Simulation summary

orthorhombic TiWN₂ (Pnma); r²SCAN; energy of formation: -1.1 eV/atom
hexagonal Ti₅Sn₄ (P6₃/mcm); r²SCAN; density: 6.92 g/cm³; energy above competing phases: 18 meV/atom; cohesive energy: 4.43 eV/atom; states at Fermi level: 0.47 per eV per atom
rhombohedral ZnAl (R3̄m); r²SCAN; density: 5.04 g/cm³; cohesive energy: 2.51 eV/atom; states at Fermi level: 0.286 per eV per atom
monoclinic La₂MgNiO₆ (C2/m); r2SCAN+U; net moment: 0.0 μB/atom
Ca8Gd15MnO32 (C2/m); r²SCAN; density: 5.95 g/cm³; energy above competing phases: 93 meV/atom; cohesive energy: 6.47 eV/atom
ScFe (Pm-3m), (110) surface; r²SCAN; work function: 3.7 eV
monoclinic aluminum selenide (Cc); r²SCAN; volume: 25 Å³/atom; vs experimental value: volume 24.63 Å³/atom (diffraction)
hexagonal Ba₂TaF₉ (P6̄2m); r²SCAN; computed band gap: 5.9 eV
monoclinic HfSn₃O₈ (P2); DD-RSH-CAM with spin-orbit coupling; computed excess of the least direct gap over the band gap by DD-RSH-CAM: 0.04 eV
LiSi4Te (P-3m1); r2SCAN+rVV10; energy of formation: -0.1 eV/atom
Zr5N6 (P-3m1), compare: mixture; RPBE; volume in RPBE: 12.59 Å³ per atom; formation energy in RPBE: -1.369 eV per atom
orthorhombic CsCaNdTe₃ (Pmmn); HSE06 (remark: 4f levels left out); computed band gap: 1.9 eV
WMoB2 (Pmc21); r²SCAN; computed band gap: 0.0 eV
(5 1 1̄) monoclinic Pd₈AuZn₂ surface (C2/m); the study of adsorption in HSE06 (starting from r2SCAN's structures); adsorption energy of H by HSE06: -0.66 eV; adsorption energy of S by HSE06: -1.27 eV; adsorption energy of H less that of S by HSE06: 0.61 eV
α-NaTiO(PO₄); HSE06; computed least direct gap: 4.96 eV
trigonal Mg₂Mn₂Ta₂O₉ (P3̄c1); HSE06; computed least direct gap: 4.63 eV; density: 6.53 g/cm³; energy above competing phases: -2 meV/atom
(022̄1) rhombohedral CoNi₃Si₆P₂ surface (R3̄m), non-spin-polarized; r²SCAN; surface energy: 0.9 J/m2
tetragonal PtTi₄O₁₀ (I4₁/a); r²SCAN; net moment: 0.0 μB/atom
Al18AsN17 (Fmm2); r²SCAN; density: 3.37 g/cm³; energy above competing phases: 113 meV/atom; cohesive energy: 5.60 eV/atom
trigonal TlZn₃RhSe₅ (P3m1); HSE06; energy of formation: -0.7 eV/atom
monoclinic Ni₇Ge₃ (C2/m); r²SCAN; density: 9.21 g/cm³; energy above competing phases: 38 meV/atom; cohesive energy: 4.64 eV/atom; states at Fermi level: 0.49 per eV per atom
hexagonal Ge₂NbN₂ (P6₃/mmc); r²SCAN; volume: 13 Å³/atom
CaNiN (P42/mmc); OFR2; density: 4.33 g/cm³; states at Fermi level: 0.43 per eV per atom
Ru8Al3Ge4Si3 (P4/nmm), (001) surface; r²SCAN; work function: 4.7 eV